Computed values

Within PBEsol, InBi in Immm ([100] axis strained uniaxially by -1%) is found to have a lattice constant a of 3.236 Å, a lattice constant b of 5.743 Å, a lattice constant c of 6.208 Å, a density of 9.321 g/cm³, a mean distance to the nearest neighbour of 3.104 Å and a shortest distance from In to its first shell of neighbours of 3.104 Å. WMoN3F3 in Cm (under biaxial strain of +2.4% in the (100) plane) was studied in PBEsol, where its lattice constant a equals 7.777 Å, its lattice constant b equals 8.176 Å, its lattice constant c equals 4.038 Å, its density equals 4.900 g/cm³, its mean distance to the nearest neighbour equals 1.859 Å and its shortest distance from N to its first shell of neighbours equals 1.696 Å. Within PBEsol, weberite-type Y3TaO7 in C222_1 (under biaxial strain of -3% in the (001) plane) is found to have a lattice constant a of 7.242 Å, a lattice constant b of 10.12 Å, a lattice constant c of 7.568 Å, a density of 6.699 g/cm³, a mean distance to the nearest neighbour of 2.069 Å and a shortest distance from Ta to its first shell of neighbours of 1.957 Å. Measurements on Y3TaO7 (C2221) find a = 7.424, b = 10.476, c = 7.452 Å (diffraction, on the paper's own axes). Within PBE, YNi9Cd2 in P63/mmc is found to have a lattice constant a of 4.886 Å and a lattice constant c of 15.78 Å.